Computed values

| formula | symmetry | experimental value | method | result |
|---|---|---|---|---|
| MgCa$_2$P$_2$ | Ibam | - | LAK | calculated smallest direct gap 2.03 eV |
| AgCsSe | I4/mmm | - | DFT-HSE06 | calculated electronic band gap 2.40 eV |
| Na2CdGeO4 | I-42m | - | DFT-HSE06 | calculated electronic band gap 3.55 eV |
| Ar$_3$Rb$_2$K$_4$Te$_3$ | I4/mmm | - | DFT-r2SCAN | ΔH$_f$ -0.90 eV atom⁻¹ |
| ZrBaF$_6$ | Fm$\bar{3}$m | - | DFT-r2SCAN | crystallographic density D$_x$ 2.89 g/cm³; energy above the convex hull of competing phases 82 meV atom⁻¹; energy of cohesion 5.72 eV atom⁻¹ |
| Cd$_2$TlSbTe$_4$ | R$\bar{3}$m | - | r²SCAN+rVV10 | ΔH$_f$ -0.33 eV atom⁻¹ |
| LiEuH3 | Pm-3m | - | the Hubbard-I limit (on PBEsol, with multiplets scaled to measurement) | f-ion valence in the Hubbard-I approximation 2 |
| V$_2$ZrH$_5$ | I4$_1$/amd | - | DFT-r2SCAN | crystallographic density D$_x$ 5.34 g/cm³; energy above the convex hull of competing phases 144 meV atom⁻¹; energy of cohesion 3.60 eV atom⁻¹; N(E$_F$) 0.52 per eV per atom |
| ZnPt$_3$Ti$_3$Sb$_2$ | Cc | - | DFT-r2SCAN | ΔH$_f$ -0.86 eV atom⁻¹ |
| MgNiO$_4$H$_2$ | P2$_1$/c | - | r²SCAN+rVV10 | crystallographic density D$_x$ 4.17 g/cm³; energy above the convex hull of competing phases 42 meV atom⁻¹; energy of cohesion 4.36 eV atom⁻¹ |
| MnAu4 | P-3m1 | MnAu4 (Ni4Mo type, I4/m): saturation moment per atom = 0.83 μB (extrapolated to 0 K) | DFT-r2SCAN | total magnetic moment per atom 0.00 μ_B/atom |
| ThMnBr$_6$ | R3 | - | r²SCAN+U+rVV10 | volume 33.1 Å^3/atom |
| MnAgCl$_3$ | Pm$\bar{3}$m | - | r²SCAN+U | crystallographic density D$_x$ 3.74 g/cm³; energy above the convex hull of competing phases 245 meV atom⁻¹ |
| Eu$_2$H$_3$Cl | P$\bar{3}$m1 | - | DFT-r2SCAN | volume 15.8 Å^3/atom |
| PbB$_2$O$_3$F$_2$ | Iba2 | - | r²SCAN+rVV10 | G 46 GPa; E 116 GPa |
| FeVS2 | P-3m1 | - | DFT-r2SCAN | G 50 GPa; E 128 GPa |